r2SCAN+rVV10 gives La₂AlGe₂ in #15 a net spin moment of 0.13 μ_B/atom.

DFT (PBEsol) predicts that the TaNi₆Ga (001) surface in #123 (NM calculation) has a specific surface energy of 2.39 J m⁻².

r2SCAN+rVV10 predicts that NbNi in #166 (remark: the magnetic order is undecided) has a net spin moment of 0.12 μ_B/atom.

r2SCAN meta-GGA gives LaFeAl₄ in #51 a transport spin polarisation Pt (negative for minority spin) of 0.00 %, an ωp,min over all directions of 1.37 eV, an intraband plasma frequency maximised over crystal directions of 2.15 eV, a ρλ figure of merit of 43.8 10⁻¹⁶ Ω m², a resistivity–mean free path product along the most favorable axis of 29.1 10⁻¹⁶ Ω m² and a ρ × λ (worst-case axis) of 83.9 10⁻¹⁶ Ω m².

HSE06 hybrid DFT predicts that Fe-langasite Sr₃Fe₃SbSi₂O₁₄ (remark: the magnetic order is undecided) has a largest site-resolved magnetic moment of 3.85 Bohr magnetons, a saturation magnetization of 0.19 T and a min(E_non-FM) − EFM of -13 meV per magnetic atom. Experimentally, Sr3Fe3SbSi2O14 (P321) has an ordered moment of 4.31 μB (for Fe, 1.8 K, neutron powder diffraction).

r2SCAN meta-GGA gives the perovskite YRuO₃ (121) surface a H adsorption energy at an anion site of -0.70 eV.

r2SCAN meta-GGA gives Rh3Sn4 in Pnma a shear modulus μ of 50 GPa and a Young's modulus E of 133 GPa.

DFT (PBEsol) predicts that the La₃CuSn₂ (013) surface in #62 has a vacuum work function of 3.27 eV.